DFT results

PET-OMat-S (machine-learned potential) gives the (100) face of Bi2MnCa [P4/nmm, no. 129] (4.6 Å thick film) (remark: not the ground state) a surface energy per unit area of 0.4 J/m^2.

rev-vdW-DF2 gives rhombohedral CrBr3 a mh* (harmonic average over directions) of 2.795 m0 and a maximum site-projected spin moment of 2.905 μB. In experiments on it, the ordered moment is 2.74 μB (rhombohedral layered, for Cr, 6 K, neutron powder diffraction).

LDA predicts that Se_i^0 in AlSe [C2/m, no. 12] (36-atom supercell, Se-rich conditions) (remark: doubtful: it includes the strain energy of another functional's geometry) has an E_f of -0.5 eV.

r2SCAN+D3(BJ) predicts that a sheet of WMoS2Se2 [Pm] (2 layers) has an avg. NN distance rNN of 2.445 Å, a distance between the outermost atomic planes of 9.613 Å and a mean interlayer spacing ⟨d⟩ of 6.391 Å.

PBE predicts that NiCrTe2 [Imm2, no. 44] has a mean atomic volume of 20 A^3/atom.

PBEsol gives a substitutional Rb impurity at the K site in potassium chloride [Pm-3m] (1 out of 16) (remark: doubtful: it includes the strain energy of another functional's geometry) a substitutional energy of 0.0 eV.

HSE06@PBE gives a (0001) slab of Cd2SrP2 (around 15 Å in thickness, indices relative to the ordered structure's axes, outermost Cd exchanged for Zn) an electron affinity (EA) of 4.2 eV.

PBE+D3(BJ) gives Se_As in RhAsI [P3m1, no. 156] (1/9 substitution) an a-axis length of 3.781 Å, a c of 5.333 Å, an average distance from the dopant site to its 3 nearest neighbors of 2.473 Å and a ΔV_atom/V_atom of 0.276 %.

PBEsol gives Cu3InO2 [R-3m, no. 166] a DOS within ~0.2 eV of EF of 0.082 states/eV per atom.

r2SCAN+D3(BJ)-ATM gives C_i^0 in Ti3WC4 [R-3m, no. 166] (calculated in a cell of 32 atoms) a DOS within ~0.4 eV of EF of 0.265 states/eV per atom.

PET-OMat-S (machine-learned potential) gives PbCdNi2 [P-6m2, no. 187] a bulk modulus K of 93 GPa.

rev-vdW-DF2 predicts that the (110) surface of Zr4TaC5 [I4/mmm] (9.2 Å film) has a DOS within ~0.2 eV of EF of 0.200 states/eV per atom.

HSE06@PBE predicts that the (11-20) surface of Al2PAs [R3m] (5.9 Å film) has a calculated direct band gap of 1.054 eV.

HSE06@PBE gives a sheet of 2H-MoTe2 [P63/mmc] (2 layers) an electron affinity (EA) of 3.5 eV. In the lab, MoTe2 (P63/mmc) shows an electron affinity of 4.14 eV (film, 5.6 nm, UPS valence edge combined with the Tauc gap).

PBEsol gives FeNiB2 [Pmc21] (remark: doubtful: the cell and its end members may not have kept one structure) a ΔE_mix vs. Pnma FeB and Pnma NiB of -38.09 meV atom⁻¹.

PBE gives the (100) surface of SnSb [I-4m2] (12.1 Å film) an E_vac − EF of 4.2 eV.

HSEsol predicts that Ce substituting for Y in YIn2AlO6 [R3] (14.3% Ce) has a calculated largest Eg near the Fermi energy of 3.074 eV, a net magnetic moment of the simulation cell (spin only) of 1 μB and a maximum site-projected spin moment of 0.910 μB.

PBE+rVV10L gives the (100) face of α-LiFeO2-type InLiO2 (6.5 Å thick film) an electron affinity (EA) of 3.6 eV.

PBEsol predicts that Sn_Nb (next to 3 C and 3 N) in Nb2Hf4CN5 [P3m1, no. 156] (16.7% Sn doping) has an a-axis length of 3.188 Å, a c of 15.48 Å, an average distance from the dopant site to its 6 nearest neighbors of 2.252 Å and a ΔV_atom/V_atom of 1.068 %.

PBEsol predicts that the (001) face of lacunar spinel Ta4GaSe8 (5.2 Å thick film) has an E_vac − EF of 4.7 eV.

PBEsol gives the (11-20) face of NaKI2 [R-3m, no. 166] (9.4 Å thick film) an ionisation energy of 5.6 eV.

PET-OMat-S (machine-learned potential) predicts that V_Pt^0 in insizwaite (Bi2Pt) (24-atom supercell, Bi-rich conditions) has an E_f of 0.8 eV.

PBE predicts that a (100) slab of TiHfSi2 (around 7 Å in thickness, indices relative to the ordered structure's axes, outermost Ti exchanged for V) has a DOS within ~0.2 eV of EF of 0.646 states/eV per atom, a spin polarisation of the electronic states near the Fermi level of 17.82 % and a maximum site-projected spin moment of 1.323 μB.

PBEsol gives CsLaS2 [R-3m] a mean atomic volume of 32 A^3/atom.

PBEsol predicts that the (11-20) face of Al2Ni3Ti [P-3m1, no. 164] (4.1 Å thick film) has an avg. NN distance rNN of 2.405 Å, a vertical distance between the film's topmost and bottommost nuclei of 2.151 Å and a minimum nearest-neighbour distance of 2.361 Å.

LDA predicts that the (11-20) face of CoAgO2 [R-3m, no. 166] (7.1 Å thick film) has an E_vac − EF of 4.9 eV.

PBE predicts that the (11-20) face of SnSiC2 [R3m, no. 160] (8.4 Å thick film) has an avg. NN distance rNN of 1.927 Å, a vertical distance between the film's topmost and bottommost nuclei of 7.200 Å and a minimum nearest-neighbour distance of 1.815 Å.

SevenNet-l3i5 (machine-learned potential) predicts that IrRu [R-3m, no. 166] has a formation energy of 0.0 eV atom⁻¹.

PBEsol gives the (100) face of SiGeO4 [P2_1, no. 4] (4.4 Å thick film) an electron affinity (EA) of 4.3 eV.

LDA predicts that a (0001) slab of Ru (thickness ~13 Å, Fe replacing the outermost Ru atoms) has a DOS within ~0.2 eV of EF of 1.383 states/eV per atom, a spin polarisation of the electronic states near the Fermi level of -32.71 % and a maximum site-projected spin moment of 2.473 μB.

PBEsol predicts that Al6Ga4InScN12 [P1, no. 1] (remark: doubtful: it relaxed to a cell whose proportions differ from the given one's by over 8%) has a CBM effective mass of 0.26 m0.

r2SCAN predicts that a two-dimensional crystal of Ga2InTe3 has a formation energy of -0.4 eV atom⁻¹.